Computed values

Within SOGGA, ScGa2YN4 in Pmm2 is found to have a volume of 13.5 Å³ per atom.
Within BEEF-vdW, Pd8Ga6SnGe in R3 (+1% biaxial strain in the (0001) plane) is found to have a volume of 16.3 Å³ per atom.
HgGa2S2Se2 in P1 was studied in PBEsol, where its volume equals 23.8 Å³ per atom.
Within PET-OMat-S (machine-learned potential), Sr2RuCuZn6 in C2/m (+1% equibiaxial strain in (001)) is found to have a volume of 21.4 Å³ per atom.
Zr2InN in R3m was studied in r²SCAN, where its volume equals 17.5 Å³ per atom.
Within PET-OMAD-S+D3(BJ) (machine-learned potential), iodine pentafluoride (IF5) in Cmc21 (under 2 GPa pressure) is found to have a volume of 14.7 Å³ per atom. As measured, IF5 (C2/c) at ambient pressure has a volume of 15.91 Å³/atom (diffraction).
CaLaGeSn in Amm2 was studied in r²SCAN, where its volume equals 28.6 Å³ per atom.
Within PBEsol, Ti4CdC3 in P63/mmc is found to have a volume of 12.3 Å³ per atom.
CuNbSe3 in R-3 was studied in MACE-MPA-0 (machine-learned potential), where its volume equals 20.4 Å³ per atom.
C8H7SbO2 in P21 was studied in r2SCAN+D3(BJ), where its volume equals 11.8 Å³ per atom.
Within rev-vdW-DF2, ordered Hf0.75Zr0.25S2 in R-3m is found to have a volume of 22.7 Å³ per atom.
TiCr5Ge2 in P-4m2 (under 12 GPa pressure) was studied in PBEsol, where its volume equals 11.5 Å³ per atom.
gallium orthoarsenate (GaAsO4) in C2221 was studied in MS2, where its volume equals 14.6 Å³ per atom. Measurements on GaAsO4 (P3121) find a volume of 13.63 Å³/atom (293 K, diffraction).
Ti3TaC3 in Cmcm (-1.6% equibiaxial strain in (010)) was studied in GFN1-xTB (tight binding), where its volume equals 10.2 Å³ per atom.
Within LDA, SnSeTe in C2/m (-1% equibiaxial strain in (100)) is found to have a volume of 27.1 Å³ per atom.
Within SG4, tetragonal molybdenum digermanide is found to have a volume of 14.8 Å³ per atom. Experimentally, MoGe2 (Pnma) has a volume of 15.65 Å³/atom (diffraction).
Cs2PbF2I4 in I4/mmm was studied in PET-MAD-S 1.6 (machine-learned potential), where its volume equals 40.6 Å³ per atom.
TiCuSiP in P4/nmm was studied in r²SCAN, where its volume equals 13.6 Å³ per atom.
Within LDA, Cr3Ni2 in P4/mmm (remark: doubtful: it relaxed to a cell whose proportions differ from the given one's by over 8%) is found to have a volume of 10.7 Å³ per atom.
Within BEEF-vdW, NaClF in I4/mmm is found to have a volume of 18.6 Å³ per atom.
Within HSE06, IrCu4Ag in P3m1 (uniaxial strain ε = +1% along [11-20]) is found to have a volume of 13.5 Å³ per atom.
ordered InAs0.5Sb0.5 in P1 was studied in r²SCAN, where its volume equals 31.8 Å³ per atom.
ordered In1.5Ga0.5S2Te in Cm (under 3 GPa pressure) was studied in r²SCAN, where its volume equals 26.7 Å³ per atom.
Within GFN1-xTB (tight binding), ordered Ga0.5In0.5B3N4 in Pmm2 (under 1 GPa pressure) (remark: doubtful: it relaxed to a cell whose proportions differ from the given one's by over 8%) is found to have a volume of 11.7 Å³ per atom.